First-principles data

- urea (CH4N2O) (space group P-421m): r2SCAN+D3(BJ) volume 8.7 Å³/atom; vs lab value: volume = 9.11 Å³/atom (293 K, diffraction)
- Ti3Ru3IrPt2Sn3 (space group Imm2), +1.5% uniaxial strain along [100]: PBEsol volume 15.6 Å³/atom
- C$_{6}$H$_{10}$Br$_{2}$HgN$_{2}$S$_{4}$ (space group P$\bar{1}$), under an applied pressure of 3 GPa: HSE06+D3 volume 12.2 Å³/atom; vs lab value: C6H10Br2HgN2S4 (P-1) at ambient pressure: volume = 14.02 Å³/atom (293 K, diffraction)
- Rh$_{2}$Co$_{3}$ (space group I4/mmm): PBEsol volume 11.7 Å³/atom